First-principles data

We ran G0W0 with spin-orbit coupling on GaAgTeSe (I2₁2₁2₁, orthorhombic) and found that its calculated band gap is 1.2 eV. When Sb₂TeI (R3̄m, rhombohedral) is calculated with HSE06 hybrid DFT, the calculated band gap is 0.5 eV. We ran HSE06 with spin-orbit coupling on SrPd3O4 (Pm-3n) and found that its calculated band gap is 0.2 eV. Measurements on it find a band gap of 0.22 eV (cubic NaPt3O4-type, ceramic, transport measurements). When VY₃O₆ (R3̄, rhombohedral) is calculated with HSE06 hybrid DFT, the calculated band gap is 3.1 eV. When SnPt₂Sb₃ (Pm, monoclinic) is calculated with r2SCAN meta-GGA, the calculated band gap is 0.0 eV. We ran HSE06 hybrid DFT on Ru₄MnSr₁₀O₂₀ (I4/m, tetragonal) and found that its calculated band gap is 0.5 eV. When ZnCrO(PO4) (C2/c) is calculated with HSE06 hybrid DFT, the calculated band gap is 4.2 eV. We ran HSE06 hybrid DFT on BaAg2SiTe4 (I222) and found that its calculated band gap is 0.2 eV. We ran r²SCAN+rVV10 on Sn₃PbTe₄ (Pm3̄m, cubic) (remark: without spin-orbit coupling) and found that its calculated band gap is 0.1 eV. We ran r2SCAN meta-GGA on Sc3MgCu4 (R-3m) and found that its calculated band gap is 0.0 eV. When ScMg2Al (F-43m) is calculated with r2SCAN meta-GGA, the calculated band gap is 0.0 eV. We ran r2SCAN meta-GGA on LaNiPN (P4/nmm) and found that its calculated band gap is 0.0 eV. When Al₂CoMn (I4/mmm, tetragonal) is calculated with r2SCAN meta-GGA, the calculated band gap is 0.0 eV. When Mg2CdSe3 (Cc) is calculated with HSE06 hybrid DFT, the calculated band gap is 2.8 eV. When InBiO₄ (Cmmm, orthorhombic) is calculated with HSE06 hybrid DFT, the calculated band gap is 0.7 eV. When BiLaOSe₂ (P4/nmm, tetragonal) is calculated with vdW-DF3-opt2, the calculated band gap is 0.6 eV. We ran HSE06 hybrid DFT on SnCaSr (Pnma, orthorhombic) and found that its calculated band gap is 0.7 eV. When Ba₃S₄I₂ (C2/c, monoclinic) is calculated with HSE06 hybrid DFT, the calculated band gap is 3.2 eV. When CaRbAs (P4/nmm, tetragonal) is calculated with HSE06 hybrid DFT, the calculated band gap is 2.1 eV. We ran HSE06 hybrid DFT on BeMgSi₂As₄ (I4̄, tetragonal) and found that its calculated band gap is 1.8 eV. We ran HSE06 hybrid DFT on InCs₄I₅ (P4, tetragonal) and found that its calculated band gap is 3.5 eV. When Ni₃Ag₃TeO₈ (C2/m, monoclinic) is calculated with r2SCAN meta-GGA, the calculated band gap is 0.0 eV. We ran HSE06 hybrid DFT on PbPo (Fm-3m) (remark: without spin-orbit coupling) and found that its calculated band gap is 0.7 eV. When Ge₂Te₃ (P3̄1m, trigonal) is calculated with HSE06 hybrid DFT, the calculated band gap is 1.4 eV.